Computed values

Within hybrid DFT (HSE06), the (11-20) surface of SrMg2As2 (space group P-3m1) (8.8 Å film) is found to have a calculated smallest direct gap of 1.878 eV.

The (10-11) surface of Hf2CN4 (space group P-3m1) (8.5 Å film) was studied in hybrid DFT (HSE06), where its calculated smallest direct gap equals 4.069 eV.

Within mTASK, the (0 0 1) surface of CoPTe (space group P213) (8.6-Å-thick slab) is found to have a calculated smallest direct gap of 0.479 eV.

The (1 1 0) surface of Cu2SiS3 (space group Cmc21) (10.9-Å-thick slab) was studied in HISS, where its calculated smallest direct gap equals 3.433 eV. Experiment gives bulk Cu2SiS3 (Cc) a band gap of 2.56 eV (powder).

Within HISS, CoU (space group I213) is found to have a calculated smallest direct gap of 0.380 eV.

Within HISS+SOC, the (1 1 0) surface of SnTa2O6 (space group C2/m) (14.1-Å-thick slab) (remark: doubtful: the cells may differ in a second way, such as a distortion that only some of them made, so their differences needn't come from the stated change) is found to have a calculated smallest direct gap of 4.005 eV.

Within hybrid DFT (HSE06), the (1 0 0) surface of Sn2ZrHfS8 (space group I-4m2) (12.5-Å-thick slab) is found to have a calculated smallest direct gap of 1.456 eV.

Within hybrid DFT (HSE06), rhodium(III) oxide(II) is found to have a calculated smallest direct gap of 2.618 eV. In the lab, Rh2O3 (III, Pbca) shows a band gap of 1.2 eV.

BaN6 (barium azide) (space group P21/m) was studied in rev-vdW-DF2, where its calculated smallest direct gap equals 3.804 eV.

The (100) surface of GaAl4Sb5 (space group I-4m2) (8.7 Å film) was studied in DFT (r2SCAN), where its calculated smallest direct gap equals 1.192 eV. In experiments on Al0.8Ga0.2Sb (alloy, F-43m), the band gap is 1.49 eV (300 K, cast ingot, p-type 8.6e17 to 2.8e18 cm-3, optical).

The (100) surface of Pb4SnSSe4 (space group I4/m) (4.8 Å film) was studied in EV93, where its calculated smallest direct gap equals 0.410 eV.

Within DFT (LDA), the (1 0 0) surface of BeCN2 (space group I-4m2) (8.9-Å-thick slab) is found to have a calculated smallest direct gap of 4.144 eV.